Simulation summary

DFT (LDA) gives Mo₂GaC (R3̄m, no. 166) (on the lattice of Cr2GaC) a density of states N(E) averaged over approximately EF ± 0.2 eV of 0.875 states/eV per atom and a ⟨vF⟩ of 3.679 10⁵ m/s. DFT-PBEsol predicts that WRu₃ (P4/mmm, no. 123) has a density of states N(E) averaged over approximately EF ± 0.2 eV of 0.966 states/eV per atom, a Voigt–Reuss–Hill shear modulus of 165.4 GPa, an E_Hill of 426.0 GPa, an isotropically averaged Drude plasma energy of 7.221 eV, an intraband plasma energy for polarisation parallel to the basal plane of 7.766 eV and a c-axis unscreened plasma energy of 5.986 eV. MACE-MPA-0 (machine-learned potential) predicts that LaTi₂PdAu (I4mm, no. 107) has a bulk modulus B0 of 94 GPa. DFT-r2SCAN gives Ca₂PdCu (Fm3̄m, no. 225) a total EPC strength λ of 0.361 and an electron mean free path λ (300 K) of 10.69 nm. DFT-PBEsol predicts that TiNbWAg (Pmmm, no. 47) has a bulk modulus B0 of 190 GPa. HSEsol predicts that Pb₄S₃Se₃Te₂ (P3m1, no. 156) has a theoretical electronic band gap of 0.00 eV. DFT-PBEsol predicts that LiRuF₆ (P312, no. 149) (+2.4% biaxial strain in the (0001) plane, other dimensions held) has a largest on-site spin moment of 1.718 μB, a strain-induced change in total energy of 2.457 meV atom⁻¹ and a mean in-plane stress σ∥ (positive = tensile) of 1.267 GPa. HISS predicts that Ta₂ZrWC₂ (P3m1, no. 156) has a density of states N(E) averaged over approximately EF ± 0.2 eV of 0.136 states/eV per atom. DFT-PBEsol gives Y4CSeS2 (P2/m) a density of states N(E) averaged over approximately EF ± 0.2 eV of 0.282 states/eV per atom, a Voigt–Reuss–Hill shear modulus of 65.62 GPa, an E_Hill of 161.5 GPa, a Hill-averaged Poisson ratio of 0.231, a longitudinal wave speed cL in a polycrystal of 5.966 km s⁻¹ and a S-wave velocity of the polycrystalline material of 3.529 km s⁻¹. HSEsol gives Sc₂ZnAl (P4/mmm, no. 123) a Debye temperature ΘD from the average sound velocity of 465.2 K. TASK gives ZnBe₄S₂Se₃ (Imm2, no. 44) a theoretical electronic band gap of 3.65 eV. mBEEF predicts that PtRu₃ (Pm3̄m, no. 221) has a density of states N(E) averaged over approximately EF ± 0.2 eV of 0.902 states/eV per atom and a ⟨vF⟩ of 6.446 10⁵ m/s. DFT-r2SCAN predicts that YPd₂Al₃ (P6/mmm, no. 191) (+3% biaxial strain in the (10-10) plane) has a cell volume per atom of 18.1 A^3/atom. DFT-PBEsol predicts that LiSr₄B₃N₆ (Im3̄m, no. 229) (remark: without LO-TO splitting) has a highest optical phonon frequency at Γ of 1673 cm^-1. DFT-r2SCAN gives MgPb₄SSe₄ (R3m, no. 160) an average electron effective mass of 0.76 m_0. DFT-PBEsol gives Tl₄Pt₂S₂TeSe (Cm, no. 8) a ρ of 9.675 g cm⁻³, a mean nearest-neighbour distance of 2.705 angstrom, a lattice constant a of 8.267 angstrom, a b-axis length of 9.337 angstrom, a unit-cell parameter c of 7.333 angstrom and a cell angle beta (conventional cell) of 116.3 degrees. SCAN gives Ti₃CoIr₂Al₆ (Cmmm, no. 65) (at 10 GPa) a density of states N(E) averaged over approximately EF ± 0.4 eV of 0.566 states/eV per atom. TM gives La₂Cu₂SbP (P6̄m2, no. 187) (remark: doubtful: it includes the strain energy of another functional's geometry) a heat of formation of -0.87 eV per atom. PET-OMat-S+D3(BJ) (machine-learned potential) gives Ba₂SrAs₂ (P3̄m1, no. 164) a Voigt–Reuss–Hill shear modulus of 12.46 GPa, an E_Hill of 33.11 GPa, a C11 of 51.70 GPa, a C12 of 29.58 GPa, a C13 of 21.63 GPa and a C33 of 43.40 GPa. r2SCAN+D3(BJ) predicts that W₃MoS₈ (Pmm2, no. 25) has a lattice constant a of 3.168 angstrom, a b-axis length of 12.39 angstrom, a unit-cell parameter c of 5.488 angstrom, a ρ of 6.967 g cm⁻³, a mean nearest-neighbour distance of 2.402 angstrom and an average distance d_avg from S to the 3 nearest atoms of 2.403 angstrom. WC predicts that Co₂NiGe₂ (R3m, no. 160) (at 12 GPa) has a density of states N(E) averaged over approximately EF ± 0.2 eV of 0.471 states/eV per atom. DFT-r2SCAN gives Li₃Tl (Fm3̄m, no. 225) (at 4.5 GPa) a cell volume per atom of 16.0 A^3/atom. As measured, Li3Tl (Fm-3m) at ambient pressure has a volume of 18.55 Å³/atom (diffraction). r2SCAN+rVV10 gives HfSeTe (P3m1, no. 156) (+3.6% uniaxial strain along [11-20], other dimensions held) a density of states N(E) averaged over approximately EF ± 0.2 eV of 0.161 states/eV per atom. rev-vdW-DF2 gives Sc₄As₃Se (Cmmm, no. 65) a theoretical electronic band gap of 0.00 eV.